Calculated properties

According to PBE, Ga (Cmce) (at 5 GPa) has a volume of 18.9 Å³/atom. As measured, Ga (Cmce) at ambient pressure has a volume of 19.59 Å³/atom (diffraction).

According to PET-OMAD-S (machine-learned potential), ZrNbN$_2$ (P$\bar{6}$m2) has a volume of 11.0 Å³/atom.

At the PBEsol level, zinc-blende aluminum phosphide (F$\bar{4}$3m) shows a volume of 20.4 Å³/atom.

At the PBEsol level, 6H-SiC (P63mc) (started as P63mc (form 1)) shows a volume of 10.4 Å³/atom. In the lab, SiC (P63mc) shows a volume of 10.36 Å³/atom (6-layer polytype, diffraction).